DFT results

We ran DFT-PBE on a B-for-Zn substitution (site 2 of 3) in MgCd₂Zn₃O₆ (P3m1) (1 out of 9) and found that its lattice parameter a is 3.351 Å, its lattice parameter c is 16.45 Å, its ⟨dNN⟩ (dopant site, 4-fold coordination) is 1.548 Å and its relative variation of the volume per atom is -3.540 %.

As measured, TiO2 (Pbcn) has a = 4.531, b = 5.501, c = 4.906 Å (powder, on the paper's own axes) and a density of 4.33 g/cm³ (columbite TiO2-II). When alpha-PbO2-type TiO₂ is calculated with DFT-PBEsol, the lattice parameter a is 4.541 Å, the b is 5.498 Å, the lattice parameter c is 4.886 Å, the crystal density is 4.349 g/cm3, the average distance from each atom to its closest neighbor is 1.871 Å and the smallest interatomic separation is 1.871 Å.

We ran DFT-PBEsol on Al3B5N8 (Cm) and found that its lattice parameter a is 9.681 Å, its b is 5.505 Å and its lattice parameter c is 4.831 Å.

We ran DFT-PBE on Na₂CuInP₂ (P-4m2) and found that its lattice parameter a is 4.134 Å, its lattice parameter c is 7.115 Å, its crystal density is 3.910 g/cm3, its average distance from each atom to its closest neighbor is 2.732 Å and its smallest interatomic separation is 2.609 Å.

When rhombohedral perovskite KNbO₃ is calculated with DFT-PBEsol, the lattice parameter a is 5.655 Å and the lattice parameter c is 6.944 Å.

We ran DFT-PBEsol on GeSiCSn (P3m1) and found that its lattice parameter a is 3.708 Å, its lattice parameter c is 6.182 Å, its crystal density is 5.221 g/cm3, its average distance from each atom to its closest neighbor is 2.103 Å and its smallest interatomic separation is 1.909 Å.

We ran DFT-PBE on Mo₃IrO₈ (R-3) and found that its lattice parameter a is 7.055 Å and its lattice parameter c is 8.638 Å.

We ran DFT-r2SCAN on a Nb-for-W substitution in WO₃ (P-42₁m) (1 out of 8) and found that its lattice parameter a is 7.608 Å, its lattice parameter c is 3.910 Å, its ⟨dNN⟩ (dopant site, 6-fold coordination) is 1.979 Å and its relative variation of the volume per atom is 0.892 %.

When SnSi₅ (P3m1) is calculated with DFT-r2SCAN, the lattice parameter a is 3.976 Å, the lattice parameter c is 9.779 Å, the crystal density is 3.214 g/cm3, the average distance from each atom to its closest neighbor is 2.386 Å and the smallest separation between two non-hydrogen atoms is 2.340 Å.

We ran DFT-PBEsol on a Ga-for-Zn substitution in wurtzite ZnTe (P6₃mc) (1 out of 18) and found that its lattice parameter a is 4.308 Å, its lattice parameter c is 7.050 Å, its ⟨dNN⟩ (dopant site, 4-fold coordination) is 2.721 Å and its relative variation of the volume per atom is 1.250 %.

In the lab, LuFe2 (Fd-3m) shows a = 7.217 Å (MgCu2 type). We ran DFT-PBEsol on LuFe2 (Fd-3m) and found that its lattice parameter a is 7.004 Å.

We ran DFT-PBEsol on Au₃Mg₂ (P-3m1) and found that its lattice parameter a is 4.491 Å, its lattice parameter c is 5.607 Å, its crystal density is 10.84 g/cm3, its average distance from each atom to its closest neighbor is 2.726 Å and its smallest interatomic separation is 2.708 Å.

When La₂Y₂N₃F₃ (Pm) is calculated with DFT-PBE, the lattice parameter a is 6.494 Å, the b is 3.733 Å, the lattice parameter c is 7.144 Å, the crystal density is 5.327 g/cm3, the average distance from each atom to its closest neighbor is 2.333 Å and the β angle of the conventional unit cell is 93.31 deg.

When a Si-for-N substitution in CuAu-ordered GaAlN₂ (P-4m2) (with 12.5% silicon) is calculated with DFT-PBE, the lattice parameter a is 3.282 Å, the lattice parameter c is 4.637 Å, the ⟨dNN⟩ (dopant site, 4-fold coordination) is 2.223 Å and the relative variation of the volume per atom is 11.52 %.

We ran DFT-PBEsol on a Fe-for-W substitution in TaW (Cmmm) (with 25% iron) and found that its lattice parameter a is 3.175 Å, its b is 4.519 Å, its lattice parameter c is 4.446 Å, its ⟨dNN⟩ (dopant site, 8-fold coordination) is 2.747 Å and its relative variation of the volume per atom is -3.494 %.

We ran rev-vdW-DF2 on PbGePBr (Pmn2₁) and found that its lattice parameter a is 3.870 Å, its b is 11.46 Å, its lattice parameter c is 4.619 Å, its crystal density is 6.336 g/cm3, its average distance from each atom to its closest neighbor is 2.655 Å and its average interlayer spacing is 11.46 Å.

We ran DFT-PBE on a Ga-for-Ge substitution (site 1 of 2) in HfGe₂SiO₈ (Pmmm) (1 out of 6) and found that its lattice parameter a is 2.948 Å, its b is 6.358 Å, its lattice parameter c is 6.546 Å, its ⟨dNN⟩ (dopant site, 6-fold coordination) is 2.021 Å and its relative variation of the volume per atom is 0.855 %.

When Mg substituting for In in AgInPCl (Cm) (under +4.5% of biaxial strain in the (10-10) plane (on the ordered crystal's own axes), 25% Mg) is calculated with DFT-PBE, the lattice parameter a is 6.863 Å, the b is 4.401 Å, the lattice parameter c is 7.405 Å, the ⟨dNN⟩ (dopant site, 4-fold coordination) is 2.542 Å and the relative variation of the volume per atom is -4.116 %.

We ran DFT-PBE on TaNbN2 (C2) and found that its lattice parameter a is 10.78 Å, its b is 5.237 Å, its lattice parameter c is 5.836 Å, its crystal density is 10.85 g/cm3, its average distance from each atom to its closest neighbor is 2.091 Å and its β angle of the conventional unit cell is 122.8 deg.

Experimentally, GaSb (F-43m) has a density of 5.61 g/cm³ (300 K). We ran DFT (LDA) on 2H-GaSb and found that its lattice parameter a is 4.262 Å, its lattice parameter c is 7.022 Å, its crystal density is 5.758 g/cm3, its average distance from each atom to its closest neighbor is 2.615 Å and its smallest interatomic separation is 2.615 Å.

We ran DFT-PBEsol on InAlAsBi (R3m) and found that its lattice parameter a is 4.397 Å and its lattice parameter c is 21.41 Å.

We ran DFT-r2SCAN on a Pb-for-Ga substitution in In₃GaP₄ (P-43m) (1 out of 4) and found that its lattice parameter a is 5.847 Å, its ⟨dNN⟩ (dopant site, 4-fold coordination) is 2.714 Å and its relative variation of the volume per atom is 2.981 %.

When a Nb-for-Ti substitution (next to 2 Ag, 4 Cu and 8 Ti) in Ti₂AgCu (P4mm) (1 out of 16) is calculated with DFT-PBEsol, the lattice parameter a is 3.163 Å, the lattice parameter c is 6.067 Å, the ⟨dNN⟩ (dopant site, 14-fold coordination) is 2.890 Å and the relative variation of the volume per atom is 0.387 %.

When PtSeTe (P3m1) is calculated with DFT-PBEsol, the lattice parameter a is 3.915 Å, the lattice parameter c is 4.938 Å, the crystal density is 10.17 g/cm3, the average distance from each atom to its closest neighbor is 2.599 Å and the smallest interatomic separation is 2.575 Å.